formula & symmetry & system & theory & remark & calculated band gap [eV] & expt. \\
\hline
Ni$_4$V$_2$Ge$_5$ & #72 & - & r2SCAN+rVV10 & - & 0.00 & - \\
La$_2$VNiO$_6$ & #148 & -0.5% biaxial strain in the (0001) plane & HSE06 & not the ground state & 2.73 & - \\
NaPdAu$_3$C$_6$N$_6$ & #149 & - & TPSS & - & 0.00 & - \\
Li14Mn2O9 & P-3 & +3% biaxial strain in the (0001) plane & r2SCAN & - & 2.38 & - \\
TiSSe & #5 & C2 order & HSE06 & - & 1.94 & - \\
CsHBr$_2$ & #140 & - & vdW-DF3-opt2 & - & 4.30 & - \\
Pt$_3$ZrTeSe$_7$ & #156 & -3% uniaxial strain along [11-20] & HSE06+D3(BJ) & - & 0.00 & - \\
MoCu & #221 & - & LDA & - & 0.00 & - \\
NaFeAlH6 & P312 & +0.75% biaxial strain in the (0001) plane & HSE06 & - & 3.50 & - \\
ordered Fe$_3$Al$_{0.5}$Ga$_{0.5}$Si$_2$ & #191 & - & r2SCAN & - & 0.00 & - \\
Sr4MgZnSb4 & Cm & -1.5% biaxial strain in the (001) plane & evGW0@r2SCAN & - & 1.44 & - \\
In4SiGeS10 & P1 & - & HSE06 & - & 2.79 & - \\
FeCo$_3$Al$_2$ & #123 & +0.5% uniaxial strain along [001] & r2SCAN & - & 0.00 & - \\
Pt$_2$NiAl$_3$ & #115 & - & v2-sregTM & - & 0.00 & - \\
orthorhombic SiSe$_2$ & - & +3% biaxial strain in the (001) plane, other dimensions held & HSE06@PBE & - & 2.80 & unstrained SiSe2 (phase not stated): band gap 2.4 eV \\
C$_6$H$_4$F$_4$Br$_2$P$_2$ & #2 & - & HSE06+D3 & - & 3.68 & - \\
C$_{10}$H$_{12}$P$_2$O$_4$ & #2 & at 1 GPa & r2SCAN & - & 3.79 & - \\
C$_7$H$_4$NiO$_2$S$_7$ & #15 & at 4 GPa & DSH & - & 0.80 & - \\
cubic antiperovskite Ca$_3$GeO & - & - & HSE06 & - & 0.50 & Ca3GeO (Imma): band gap 0.8 eV (powder, diffuse reflectance) \\
SbN$_9$ & #148 & at 1 GPa & HSE06+D3 & - & 3.73 & - \\
Bi$_2$Ir$_2$O$_7$ & #227 & - & HSE06 & - & 0.00 & band gap 0 eV (a metal, no gap) \\
TiRhCo$_2$ & #123 & - & PBEsol & - & 0.00 & - \\
ZnSn$_2$O$_5$ & #15 & on the lattice of ZnGe2O5 & evGW0@PBEsol & - & 3.78 & - \\
Sn$_2$HfS$_6$ & - & 2D form, on the lattice of Sn2PtS6 & PBEsol & - & 1.02 & - \\
VTaSiC$_3$ & #156 & - & HSE06 & - & 0.00 & - \\
La$_3$Al$_{15}$Si$_5$O$_{37}$ & #9 & - & PBEsol & doubtful: the cell isn't fully relaxed & 4.14 & - \\
Ca$_3$MgMo$_4$O$_{16}$ & #5 & +1.5% shear strain between [001] and [010] & HSE06 & - & 4.19 & - \\
TaC & #189 & -2% biaxial strain in the (10-10) plane & PBEsol & - & 0.00 & - \\
Al$_2$OTe$_2$ & #44 & - & HSEsol & - & 3.19 & - \\
K2NiF4-type Ca$_2$GeO$_4$ & #139 & - & HSE06 & - & 5.10 & - \\
HfGeO$_4$ & #65 & - & LDA & - & 1.57 & - \\
CsPbSb & #186 & - & HSE06 & doubtful: the step to a band edge, which was taken from another method's bands, may not hold here & 0.65 & - \\